{"compound": "hexagonal cadmium sulphide", "system": "(10-10) surface plane, t_film = 3.6 Å", "method": "PBE+D3(BJ)", "ionization energy [eV]": 5.78, "lab value": "CdS (P63mc): ionisation energy 7.26 eV (photoemission)"}